* stannic oxide (SnO2) (P6222, No. 180): PBEsol+D3(BJ) computed minimum direct band gap 1.731 eV; vs observed: SnO2 (P42/mnm): band gap = 3.5 eV (approximate)
* Sn4AsF4Cl (Cm, No. 8), 3 GPa: DFT (LDA) (remark: doubtful: the gap is so narrow that the bands may be crossed or inverted) computed minimum direct band gap 0.155 eV
* silicon dioxide (SiO2) (P6222, No. 180): DFT-PBE computed minimum direct band gap 5.846 eV; vs observed: SiO2 (P42/mnm): optical gap = 8.75 eV (single crystal, 290 K, optical absorption threshold)
* ordered In0.25Ga0.25Al0.5N (Cm, No. 8), uniaxial strain ε = +2.4% along [010]: HSE06@PBE computed minimum direct band gap 3.045 eV
* ordered Sn0.5Ge0.5Se0.5Te0.5 (Pmc21, No. 26): GW (G0W0@PBE) computed minimum direct band gap 0.878 eV
* Hf3SnO8 (P2/m, No. 10), 3 GPa: WC computed minimum direct band gap 2.905 eV
* ordered SrTi0.5Zr0.5O3 (P4/mmm, No. 123), at the lattice parameters of Sr2TiRuO6: DFT (LDA) computed minimum direct band gap 2.601 eV
* Li3Ag2F5 (Immm), +1.6% biaxial strain in the (001) plane: DFT-HSE06 computed minimum direct band gap 3.105 eV
* InScN2 (P3m1): PBE0 computed minimum direct band gap 2.971 eV
* BaPbZr2O6 (P4/mmm, No. 123), biaxially strained by -0.5% in the (001) plane: DFT-PBE computed minimum direct band gap 3.382 eV
* KNbO2S (P4mm, No. 99): GW (G0W0@PBE) computed minimum direct band gap 3.581 eV
* ordered Rb0.5K0.5CdF3 (P4/mmm, No. 123), at the lattice parameters of RbKHg2F6: HSE06@PBE computed minimum direct band gap 6.415 eV
* PbSnZr2O6 (P4/mmm, No. 123): LAK computed minimum direct band gap 2.604 eV
* SnGeSi10 (Cm, No. 8), biaxially strained by -2% in the (100) plane: DFT-PBE computed minimum direct band gap 0.779 eV
* ε-Bi2O3 (Pccn), -1% biaxial strain in the (100) plane: PBE+D3 computed minimum direct band gap 2.244 eV; vs observed: unstrained Bi2O3 (β, tetragonal, P-421c): band gap = 2.58 eV
* KMgBi (P4/nmm, No. 129): RPBE computed minimum direct band gap 0.360 eV; vs observed: band gap = 0.02 eV (single crystal, 5.2 K, scanning tunnelling spectroscopy)
* ordered Cd0.5Hg0.5Te (R3m, No. 160): revTPSS (remark: doubtful: the gap is so narrow that the bands may be crossed or inverted) computed minimum direct band gap 0.015 eV
* LuScSi2O7 (C2, No. 5), biaxially strained by +3.6% in the (100) plane: optB88-vdW computed minimum direct band gap 4.514 eV
* MgZn2S2Se (P3m1), -3% biaxial strain in the (0001) plane: HSE06@PBE computed minimum direct band gap 2.588 eV
* ordered Mg0.25Cd0.5Zn0.25Se (Amm2, No. 38): PBE+D3(BJ) computed minimum direct band gap 1.092 eV
* wurtzite AlSb (P63mc), +1.5% shear strain between [1-100] and [0001]: GW (G0W0@PBE) computed minimum direct band gap 1.618 eV; vs observed: unstrained AlSb (zincblende, F-43m): smallest direct gap = 2.3 eV (295 K, critical point E0, electroreflectance)
* cinnabar-type mercuric selenide, biaxially strained by +1.5% in the (0001) plane: HSEsol computed minimum direct band gap 1.321 eV; vs observed: unstrained HgSe (F-43m): band gap = 0.0 eV (zero-gap material)
* PbAl2TiO6 (I-42m): HSE03 computed minimum direct band gap 2.072 eV
* Sb2S3, sheet, -1% biaxial strain in its plane: DFT-HSE06 computed minimum direct band gap 1.364 eV
* ordered Hf0.5Zr0.5SiO4 (Amm2, No. 38), 1.5 GPa: HSE06@PBE computed minimum direct band gap 4.787 eV
* cotunnite (PbCl2) (Pnma): DFT-r2SCAN computed minimum direct band gap 4.446 eV; vs observed: band gap = 4.86 eV (orthorhombic, 5 K, from n=1 and n=2 excitons, assumed hydrogenic, exciton series)
* MgTe (P63/mmc): HSE06@PBE computed minimum direct band gap 1.308 eV; vs observed: MgTe (F-43m): band gap = 3.6 eV
* Sc2GaN3 (I4/mmm, No. 139): PBEsol0 computed minimum direct band gap 2.216 eV
* TiSiO4 (P2), +1.5% uniaxial strain along [001]: r2SCAN+D3(BJ) computed minimum direct band gap 4.542 eV
* CdZnO2 (P3m1): DFT-HSE06 computed minimum direct band gap 1.491 eV
* ordered MgSn0.5Ge0.5O3 (R3, No. 146): HSE06@PBE computed minimum direct band gap 4.705 eV
* cubic barium tin oxide (Pm-3m, No. 221): MS2 computed minimum direct band gap 1.315 eV; vs observed: smallest direct gap = 3.1 eV (cubic perovskite, single crystal, optical transmission)